* K3Ta2AsS11 in Cc, #9: r2SCAN+D3 cell volume per atom 24.3 Å³ per atom; vs experiment: volume = 24.22 Å³/atom (100 K, diffraction)
* cubic BaZrO3: r2SCANh maximum Gamma-point phonon wavenumber with the LO-TO correction 700 cm⁻¹
* Pt in Fm-3m: vdW-DF-cx cell volume per atom 15.1 Å³ per atom; vs experiment: volume = 15.09 Å³/atom (diffraction)
* corundum-type Ti2O3 in R-3c: GGA-PBEsol isotropic shear modulus 89.1 GPa, isotropic Young's modulus 237 GPa, effective isotropic Poisson ratio 0.330, elastic modulus C11 353 GPa, elastic modulus C12 181 GPa, elastic modulus C13 174 GPa; vs experiment: shear modulus = 94.5 GPa, Poisson's ratio = 0.303 (α-Al2O3 type, 300 K, Hill average of single-crystal constants, ultrasonic pulse)
* alpha-Li2IrO3 in C2/m: PBE0 theoretical Eg 2.34 eV; vs experiment: band gap = 0.34 eV (optical conductivity onset)
* Ir2S3 in Pbcn: r2SCAN0 lattice constant a 8.442 angstrom, b-axis length 5.988 angstrom, unit cell dimension c 6.135 angstrom
* Ba4Cu3Ge20 in Pm-3n, #223: HSEsol lattice constant a 10.599 angstrom; vs experiment: a = 10.676 Å (diffraction)
* rock-salt MnO in Fm-3m: PBE+D3 (remark: D3 may have made this false; without LO-TO splitting) highest Γ-point phonon frequency 151 cm⁻¹; vs experiment: highest zone-centre phonon = 293.6 cm⁻¹ (rhombohedrally distorted rock salt, type-II antiferromagnetic, single crystal, 4.3 K, inelastic neutron scattering)
* Cs3As in P6_3cm, #185: r2SCAN-L E_f -0.38 eV/atom
* rhombohedral Sb in R-3m, #166: r2SCAN+D4 isotropic shear modulus 27.9 GPa, isotropic Young's modulus 67.5 GPa, effective isotropic Poisson ratio 0.207, elastic modulus C11 102 GPa, elastic modulus C12 25.4 GPa, elastic modulus C13 21.9 GPa; vs experiment: shear modulus = 20.6 GPa, Young's modulus = 75.8 GPa, Poisson's ratio = 0.251, C11 = 101.3 GPa (single crystal, 295 K), C12 = 30.9 GPa (single crystal, 298 K), C13 = 29.2 GPa (single crystal, 295 K)
* HoNiSb in F-43m, #216, r²SCAN-relaxed geometry: PBEsol-1/2 (remark: 4f levels left out) theoretical Eg 0.57 eV; vs experiment: band gap = 0.15 eV (thermal activation gap)
* filled skutterudite PrFe4P12: HSE06+D3 K0 187 GPa